DFT results

According to PET-MAD-S 1.6 (machine-learned potential), cubic ClCsO₄ (+2.4% biaxial strain in the (001) plane) has a lowest optical phonon frequency at Γ (imaginary shown as negative) of 44.65 cm^-1.

According to revPBE+D3(BJ)-ATM, h-NSc in P6₃/mmc (-1% uniaxial strain along [0001]) has a lowest optical phonon frequency at Γ (imaginary shown as negative) of 280.3 cm^-1.

According to PBE+D3(BJ), F₂HfI₂ in Cmmm (at 1 GPa) has a lowest optical phonon frequency at Γ (imaginary shown as negative) of 36.86 cm^-1.

At the SevenNet-0 (machine-learned potential) level, a nanosheet of MoReTe₄ (remark: doubtful: it relaxed to a cell whose proportions differ from the given one's by over 8%) shows a lowest optical phonon frequency at Γ (imaginary shown as negative) of 55.60 cm^-1.

According to DFT-PBEsol, PbSSeZn in P3m1 has a lowest optical phonon frequency at Γ (imaginary shown as negative) of 23.56 cm^-1, a relative permittivity ε_r (electronic contribution, averaged over directions) of 8.206 and a mean long-wavelength refractive index of 2.865.

Experiment gives AlO3Y (Pnma) a size of the birefringence of 0.017 (single crystal, at 589 nm). Experiment gives AlO3Y (orthorhombic distorted perovskite (Pbnm), Pnma) an electronic permittivity of 3.7 (single crystal, along c, 300 K, spectroscopic ellipsometry). Experiment gives AlO3Y (perovskite) a refractive index of 1.94 (emission peak 347 nm). According to DFT-PBEsol, AlO₃Y in R3m has a lowest optical phonon frequency at Γ (imaginary shown as negative) of 195.8 cm^-1, a relative permittivity ε_r (electronic contribution, averaged over directions) of 3.856, a mean long-wavelength refractive index of 1.964 and a Δn (n_e − n_o) of -0.067.

According to PET-OMAD-S (machine-learned potential), a nanosheet of MoSSe has a lowest optical phonon frequency at Γ (imaginary shown as negative) of 200.1 cm^-1.

At the SevenNet-0 (machine-learned potential) level, Al₂AsIn₄Sb₅ in P3m1 shows a lowest optical phonon frequency at Γ (imaginary shown as negative) of 21.56 cm^-1.

According to DFT-PBEsol, Ba₂O₄Ti in I4/mmm (on the lattice of Sr2TiO4) has a lowest optical phonon frequency at Γ (imaginary shown as negative) of 123.8 cm^-1 and a relative permittivity ε_r (electronic contribution, averaged over directions) of 5.443.

At the PET-OMAD-S (machine-learned potential) level, La2NP in R-3m (-1% biaxial strain in the (0001) plane) shows a lowest optical phonon frequency at Γ (imaginary shown as negative) of -56.54 cm^-1.

According to DFT-PBE, MgS2 in R-3m (started as C2/m) has a lowest optical phonon frequency at Γ (imaginary shown as negative) of 164.0 cm^-1.

According to WC, a nanosheet of GeSb₂Te₄ has a lowest optical phonon frequency at Γ (imaginary shown as negative) of 35.05 cm^-1.

At the PET-OMat-S (machine-learned potential) level, CoPdPt₂Si₄ in Pm shows a lowest optical phonon frequency at Γ (imaginary shown as negative) of 68.27 cm^-1.

At the DFT-PBEsol level, ordered PbS₀.₅Se₀.₅ in C2/m shows a lowest optical phonon frequency at Γ (imaginary shown as negative) of 38.05 cm^-1.

According to DFT-r2SCAN, As₂Ru₂Sr in I4/mmm has a lowest optical phonon frequency at Γ (imaginary shown as negative) of 92.79 cm^-1.

At the DFT-r2SCAN level, rock-salt ZrN in Fm-3m (+3% biaxial strain in the (110) plane) shows a lowest optical phonon frequency at Γ (imaginary shown as negative) of 407.1 cm^-1.